Computed values

Compound & Symmetry & Case & measured & Functional & Remark & Result \\
\hline
intermetallic La₂CoSn & #160 & (11-20) biaxial strain, ε = +1.6% & - & HSE06 hybrid DFT & - & softest optical mode frequency at q = 0 (negative if unstable) 98.52 cm⁻¹ \\
CdSiTeO6 & P312 & - & - & LAK & doubtful & hole effective mass (harmonic mean over directions) 1.258 mₑ \\
yttrium scandium indium nitride YScIn₂N₄ & #166 & - & - & HSE06 hybrid DFT & - & computed energy band gap 3.1 eV \\
cobalt aluminum silicide Co₂AlSi₂ & #164 & (0001) biaxial strain, ε = +3% & - & HSE06 hybrid DFT & - & softest optical mode frequency at q = 0 (negative if unstable) 189.8 cm⁻¹ \\
intermetallic Ir₂Ni & #164 & - & - & MACE-MPA-0 (machine-learned potential) & without LO-TO splitting & highest-frequency Γ mode without LO–TO splitting 222 cm⁻¹ \\
intermetallic CoNi₂Ga₃ & #123 & at p = 8 GPa & - & HSE06 hybrid DFT & - & computed energy band gap 0.0 eV \\
CuSbS & Pmn21 & - & - & MACE-MPA-0 (machine-learned potential) & - & compression modulus 69 GPa \\
scandium aluminum oxide ScAlO₃ & #155 & - & - & GGA-PBEsol & doubtful & hole effective mass (harmonic mean over directions) 1.760 mₑ \\
Ba3SrAsSe2I & Pm & - & - & r2SCAN meta-GGA & - & hole effective mass (harmonic mean over directions) 0.528 mₑ; frequency of the highest optical mode at Γ in the computed cell 149.9 cm⁻¹; mixing enthalpy with respect to P2/m Ba₄AsSe₂I and P2/m Sr₄AsSe₂I 11.29 meV atom⁻¹ \\
CoSb2 & I4/mcm & - & - & HSEsol & - & near-Fermi-level density of states (DOS, window half-width ≈ 0.2 eV) 0.664 states/eV per atom \\
intermetallic TiCu₂ & #191 & - & - & r2SCAN meta-GGA & - & unit cell dimension a 4.220 angstrom; c 2.525 angstrom; theoretical density 7.461 g/cm³; nearest-neighbor distance averaged over all atoms 2.466 angstrom; shortest Cu nearest-neighbor distance 2.436 angstrom \\
intermetallic Sc₅TiW₂Zn₄ & #107 & - & - & GGA-PBEsol & - & enthalpy of formation -0.1 eV atom⁻¹ \\
intermetallic TaCrMn & #74 & - & - & DFT-LDA & - & net spin moment 0.2 Bohr magnetons per atom \\
M'-YTaO₄ & - & (100) biaxial strain, ε = -2% & - & r2SCAN meta-GGA & - & low-frequency dielectric constant 15 \\
RbClF & #139 & - & - & EV93 & - & computed energy band gap 3.3 eV \\
IrSF & #156 & at p = 4 GPa & - & HSE06+D3 & - & unit cell dimension a 3.327 angstrom; c 4.536 angstrom; theoretical density 9.290 g/cm³; nearest-neighbor distance averaged over all atoms 2.236 angstrom; minimum first-shell distance around Ir 2.234 angstrom; largest Ir–ligand distance in the first coordination shell 2.240 angstrom \\
intermetallic NiPtCuAl & #47 & same cell size and shape as AgPtCuAl & - & HSE06 hybrid DFT & doubtful; without LO-TO splitting & highest-frequency Γ mode without LO–TO splitting 209 cm⁻¹ \\
HfSnS₂Se₂ & #6 & - & - & rev-vdW-DF2 & - & compression modulus 32 GPa \\
tantalum hafnium vanadium carbide TaHf₄VC₃ & #156 & - & - & AM05 & - & net spin moment 0.0 Bohr magnetons per atom \\
cesium sodium fluoride CsNa₂F₃ & #71 & - & - & GGA-PBEsol & - & relative permittivity εr (electronic contribution, averaged over directions) 2.164; n∞ (orientational average) 1.471 \\
AlGa₂PAs₂ & #119 & - & - & GGA-PBEsol & without LO-TO splitting & highest-frequency Γ mode without LO–TO splitting 387 cm⁻¹ \\
ZnSiAs2 & R3m & -1% biaxial strain in the (11-20) plane & - & PET-MAD-S 1.6 (machine-learned potential) & - & cell volume per atom 21 Å^3/atom \\
ordered Li₃As₀.₅Sb₀.₅ & #187 & - & - & GGA-PBEsol & - & Debye temperature derived from elastic moduli 389.8 K \\
full-Heusler TaRu₂Al & - & - & a = 6.13 Å (powder X-ray diffraction) & r2SCAN meta-GGA & - & unit cell dimension a 6.152 angstrom; theoretical density 11.70 g/cm³; nearest-neighbor distance averaged over all atoms 2.664 angstrom \\